DFT results

When MgZn6Se7 [R3m] is calculated with PET-OMat-S (machine-learned potential), the K0 is 54 GPa.
When Co3NiMn4 [Im-3m] is calculated with PET-OMat-S (machine-learned potential), the K0 is 163 GPa.
When W2Mo2Te3S3Se2 [Pm] is calculated with rVV10 (remark: doubtful: it relaxed to a cell whose proportions differ from the given one's by over 8%), the K0 is 47 GPa.
When LaYLuF3Br6 [Cm] is calculated with PET-MAD-S 1.6+D3(BJ) (machine-learned potential), the K0 is 25 GPa.
In the lab, RuAl (Pm-3m) shows a bulk modulus of 208 GPa. We ran PET-OMAD-S (machine-learned potential) on B2 ruthenium monoaluminide [Pm-3m] and found that its K0 is 205 GPa.
We ran PBEsol on Cs2SrPb2Se2S2 [C2/m] and found that its K0 is 19 GPa.
When Ti3Ru2Ir [P4/mmm] is calculated with PBEsol, the K0 is 237 GPa.
When NbVAg8 [Cmmm] is calculated with PET-OMat-S (machine-learned potential), the K0 is 102 GPa.
We ran PBEsol on RhPdCu6 [P4/mmm] and found that its K0 is 186 GPa.
When Ag2ZnSn [I-4m2] is calculated with MACE-MPA-0 (machine-learned potential), the K0 is 62 GPa.
We ran SevenNet-0 (machine-learned potential) on Zr3TaNi2 [Fmm2] and found that its K0 is 148 GPa.
We ran PET-OMat-S (machine-learned potential) on NbRu3Al2 [Cmmm] and found that its K0 is 212 GPa.
When CuZnBi [F-43m] is calculated with PBEsol, the K0 is 78 GPa.
We ran r²SCAN on Ag2GaBS4 [I-4] and found that its K0 is 81 GPa.
We ran PET-OMat-S (machine-learned potential) on Y2CoNiIn4 [Amm2] and found that its K0 is 78 GPa.
When In5GaAs3Sb3 [P3m1] is calculated with PET-MAD-S 1.6 (machine-learned potential), the K0 is 49 GPa.
When Pt2AgCu5 [I4/mmm] is calculated with PET-OMAD-S (machine-learned potential), the K0 is 169 GPa.
We ran PET-MAD-S 1.6 (machine-learned potential) on TaVMoRu [P4mm] and found that its K0 is 198 GPa.
When ZrNbP [I4/mmm] is calculated with PET-OMat-S (machine-learned potential), the K0 is 162 GPa.
When Sc2GeS [P6_3/mmc] is calculated with HISS, the K0 is 87 GPa.
When Ir6PbGe5 [R32] is calculated with PBEsol, the K0 is 189 GPa.
We ran PBEsol on In3Ga2N5 [I-4m2] and found that its K0 is 153 GPa.
As measured, AlAsO4 (low-quartz type, P3121) has a bulk modulus of 36 GPa (single crystal, single-crystal X-ray diffraction in diamond-anvil cell). We ran PBEsol on AlAsO4 (aluminum orthoarsenate) [I-4] and found that its K0 is 22 GPa.
We ran PBEsol on La2YFe2RuSi6 [C2/m] and found that its K0 is 130 GPa.